## L10 AuCu [P4/mmm, #123]
GGA-PBEsol results
lattice constant a: 2.782 Å
unit cell dimension c: 3.674 Å
ρ: 15.21 g/cm³
mean NN distance: 2.692 Å
experiment: a = 2.8, c = 3.67 Å (X-ray diffraction); AuCu (tetra-auricupride, P4/mmm): density 15.03 g/cm³

## Mn3Nb2V [P6_3/mmc, #194], magnetic moments in a 120° arrangement
GGA-PBEsol results
lattice constant a: 4.881 Å
unit cell dimension c: 7.688 Å
ρ: 8.408 g/cm³
mean NN distance: 2.499 Å

## H6NO2P [C2/m, #12]
rev-vdW-DF2 results
remark: doubtful
lattice constant a: 7.516 Å
mean radius of the first coordination shell around the hydrogen site: 1.438 Å

## Nb2O5 (niobium pentoxide) [Pmma, #51]
r²SCAN results
lattice constant a: 7.365 Å
lattice constant b: 3.838 Å
unit cell dimension c: 6.182 Å
ρ: 5.051 g/cm³
mean NN distance: 1.929 Å
experiment: Nb2O5 (phase not stated): density 4.47 g/cm³ (theoretical (fully dense))

## CrPt7 [I4/mmm, #139], under uniaxial strain of -1.5% in the [001] direction
r²SCAN results
lattice constant a: 3.941 Å
unit cell dimension c: 15.48 Å
ρ: 19.58 g/cm³
mean NN distance: 2.734 Å
shortest center-to-vertex distance in the Cr coordination polyhedron: 2.719 Å
maximum first-shell bond length around chromium: 2.787 Å

## Al2As2Ga3N3 [C2, #5], (001) biaxial strain, ε = +3%
HSE results
lattice constant a: 11.12 Å
lattice constant b: 5.054 Å
unit cell dimension c: 7.633 Å
ρ: 4.986 g/cm³
mean NN distance: 2.068 Å
shortest center-to-vertex distance in the Ga coordination polyhedron: 2.021 Å

## cotunnite hafnium oxide
HSE results
lattice constant a: 5.502 Å
lattice constant b: 3.296 Å
unit cell dimension c: 6.431 Å
ρ: 11.99 g/cm³
mean NN distance: 2.123 Å
experiment: HfO2 (phase not stated): density 10.108 g/cm³ (X-ray diffraction)

## CrO4Pd [Cmmm, #65], magnetic configuration: parallel
GGA-PBEsol results
lattice constant a: 6.274 Å
lattice constant b: 6.326 Å
unit cell dimension c: 2.990 Å
ρ: 6.224 g/cm³
mean NN distance: 1.881 Å

## K2HgSiTe4 [I-42m], +0.75% uniaxial strain along [001]
HSE results
lattice constant a: 8.653 Å
unit cell dimension c: 7.326 Å
ρ: 4.948 g/cm³
mean NN distance: 2.847 Å
shortest center-to-vertex distance in the K coordination polyhedron: 3.602 Å
maximum first-shell bond length around potassium: 3.856 Å

## B3ReU [P6_3/mmc, #194], under uniaxial strain of +2.4% in the [11-20] direction
r²SCAN results
lattice constant a: 5.076 Å
unit cell dimension c: 5.074 Å
ρ: 13.21 g/cm³
mean NN distance: 2.014 Å
shortest center-to-vertex distance in the B coordination polyhedron: 1.730 Å
maximum first-shell bond length around boron: 1.745 Å
experiment: unstrained B3ReU (P63/mmc): a = 5.083, c = 5.095 Å (diffraction)

## PbCdSn2Se4 [Imma]
r²SCAN results
lattice constant a: 8.452 Å
lattice constant b: 8.482 Å
unit cell dimension c: 11.97 Å
ρ: 6.757 g/cm³
mean NN distance: 2.961 Å

## Hf3Ru4Zn [R-3m]
r²SCAN results
lattice constant a: 4.502 Å
unit cell dimension c: 21.79 Å
ρ: 13.09 g/cm³
mean NN distance: 2.672 Å
shortest center-to-vertex distance in the Ru coordination polyhedron: 2.640 Å
maximum first-shell bond length around ruthenium: 3.184 Å

## MoS4Sr [I4_1/amd, #141]
HSE results
lattice constant a: 9.606 Å
unit cell dimension c: 7.628 Å
ρ: 2.942 g/cm³
mean NN distance: 2.319 Å
shortest center-to-vertex distance in the Mo coordination polyhedron: 2.169 Å
maximum first-shell bond length around molybdenum: 2.169 Å

## Mo4ScW [C2/m, #12], under uniaxial strain of -1% in the [001] direction
r²SCAN results
lattice constant a: 10.20 Å
lattice constant b: 3.183 Å
unit cell dimension c: 6.318 Å
ρ: 10.44 g/cm³
mean NN distance: 2.711 Å
shortest center-to-vertex distance in the W coordination polyhedron: 2.777 Å

## Cu4HgSe6Sn2Te2Zn [Cm, #8], under uniaxial strain of -3% in the [010] direction
r²SCAN results
lattice constant a: 11.90 Å
lattice constant b: 8.042 Å
unit cell dimension c: 8.345 Å
ρ: 6.181 g/cm³
mean NN distance: 2.472 Å
shortest center-to-vertex distance in the Sn coordination polyhedron: 2.569 Å

## Pd7In [I4/mmm]
r²SCAN results
lattice constant a: 3.951 Å
unit cell dimension c: 15.87 Å
ρ: 11.52 g/cm³
mean NN distance: 2.783 Å
shortest center-to-vertex distance in the In coordination polyhedron: 2.794 Å
maximum first-shell bond length around indium: 2.815 Å